crystal & symmetry & system & functional & remark & result & experiment \\
\hline
hcp palladium & P6$_3$/mmc & - & PBEsol & - & density of states within about 0.2 eV of the Fermi level 2.347 states/eV per atom; mean Fermi velocity 2.500 10⁵ m/s & - \\
wurtzite copper iodide & P6$_3$mc & - & SevenNet-l3i5 (machine-learned potential) & - & bulk modulus 41 GPa & CuI (F-43m): bulk modulus 35.5 GPa \\
FePtNi2 & Pmmm & - & EAM (force field) & - & lowest optical phonon at the zone centre (negative if imaginary) 71.55 cm⁻¹ & - \\
Ta$_2$Mo$_4$CN$_5$ & P3m1 & - & revPBE & doubtful: it includes the strain energy of another functional's geometry & formation energy -0.37 eV per atom & - \\
GeIn$_3$SbSe$_7$ & P3m1 & - & PBE0@PBE & - & calculated band gap 1.05 eV & - \\
MgZn$_2$O$_3$ & P6$_3$mc & +2% (10-10) biaxial strain & CHGNet 0.3.0 (machine-learned potential) & - & volume 12.6 Å³ per atom & - \\
rock-salt tin(II) sulfide & Fm-3m & - & PBE & - & volume 25.4 Å³ per atom & volume 24.39 Å³/atom (diffraction) \\
LiSbO$_2$ & P4mm & [110] axis strained uniaxially by -1.6% & LDA & - & energy relative to the unstrained cell 1.944 meV/atom; uniaxial stress, positive in tension -2.970 GPa & - \\
Mo$_4$Se$_3$Te$_5$ & Pm & -3% (001) biaxial strain & rev-vdW-DF2 & - & mean in-plane stress, positive in tension -5.715 GPa & - \\
CaGa$_2$ & I4$_1$/amd & - & PBE & doubtful: it includes the strain energy of another functional's geometry & formation energy -0.44 eV per atom & CaGa2 (P63/mmc): formation enthalpy -116 kJ/mol (give or take 0.05, at 298 K, by liquid-gallium solution calorimetry) \\
B$_2$AsSb & P-4m2 & - & MACE-MPA-0+D3(BJ) (machine-learned potential) & without LO-TO splitting & highest zone-center phonon 513 cm⁻¹ & - \\
WC-type tantalum arsenide & - & +1.5% (0001) biaxial strain & optB88-vdW & - & volume 18.1 Å³ per atom & - \\
MgSnPbBr$_6$ & P312 & at 6 gigapascals & LDA & - & volume 26.8 Å³ per atom & - \\
zinc-blende CuCl & F-43m & +1.5% uniaxial strain along [110] & PET-OMAD-S+D3(BJ) (machine-learned potential) & - & lowest optical phonon at the zone centre (negative if imaginary) 183.4 cm⁻¹ & - \\
Sc2GaAlO6 & P-6m2 & - & PBEsol & - & hole mass (harmonic mean over directions) 1.129 m_e & - \\
Hf$_4$Ti$_3$N$_7$ & C2/m & - & r2SCAN & - & formation energy -1.98 eV per atom & - \\
NaLiBa$_2$Sb$_2$ & P-62m & - & PBEsol & doubtful: it includes the strain energy of another functional's geometry & formation energy -0.88 eV per atom & - \\
Ge$_9$Si$_7$ & Cm & - & r2SCAN & - & formation energy 0.01 eV per atom & - \\
tetradymite-type Sb2SeTe2 & R-3m & +3% biaxial strain in the (0001) plane & MACE-MPA-0+D3(BJ) (machine-learned potential) & - & volume 30.2 Å³ per atom & unstrained Sb2SeTe2 (R-3m): volume 30.32 Å³/atom (302 K, diffraction) \\
LiHgC12 & P6/mmm & - & PBEsol & - & volume 12.0 Å³ per atom & - \\
AgNiCu2Al4 & Pmmm & +4.5% biaxial strain in the (001) plane, other dimensions held & PET-OMat-S (machine-learned potential) & - & energy relative to the unstrained cell 40.49 meV/atom; mean in-plane stress, positive in tension 9.355 GPa & - \\
TmCrSi & Pnma & - & PBE & - & volume 18.1 Å³ per atom & - \\
Ba$_2$BiTaO$_6$ & Amm2 & - & PBE & - & calculated band gap 0.48 eV & Ba2BiTaO6 (R-3): band gap 3.2 eV (film, 40 nm, optical absorption) \\
alpha-tungsten(VI) oxide & P4/nmm & +1.5% (001) biaxial strain & PBEsol & without LO-TO splitting & highest zone-center phonon 976 cm⁻¹ & - \\
ScCu$_2$InO$_4$ & C2/m & - & PBEsol & - & lowest optical phonon at the zone centre (negative if imaginary) 60.51 cm⁻¹ & - \\
Ti$_5$C$_2$N$_3$ & R-3m & - & PET-MAD-S 1.6 (machine-learned potential) & without LO-TO splitting & highest zone-center phonon 638 cm⁻¹ & - \\
CSiO$_4$ & F-43m & - & r2SCAN & - & electron effective mass 0.66 electron masses & - \\
Pb$_2$Ag$_2$CTe & P-6m2 & - & PBEsol & - & density of states within about 0.2 eV of the Fermi level 0.293 states/eV per atom & - \\
ZrTiN$_2$Cl$_2$ & Pmm2 & - & PBE+D3(BJ) & - & volume 18.0 Å³ per atom & - \\
1T-PtSe2 & P-3m1 & +1% biaxial strain in the (0001) plane & PBE+D3(BJ) & - & lattice constant a 3.811 Å; lattice constant c 4.739 Å; density 9.832 g/cm³; mean distance to the nearest neighbour 2.535 Å; shortest distance from Se to its first shell of neighbours 2.535 Å; longest distance from Se to its first shell of neighbours 2.535 Å & unstrained PtSe2 (CdI2 type, P-3m1): a = 3.732, c = 5.072 Å; unstrained PtSe2 (P-3m1): density 9.53 g/cm³ \\
NiIn$_2$ & I4/mmm & - & PBE & doubtful & mean Fermi velocity 7.169 10⁵ m/s & - \\
K$_2$NaGaP$_2$ & Ibam & [010] axis strained uniaxially by -1.5% & PET-OMAD-S (machine-learned potential) & - & volume 24.9 Å³ per atom & unstrained K2NaGaP2 (Ibam): volume 25.56 Å³/atom (diffraction) \\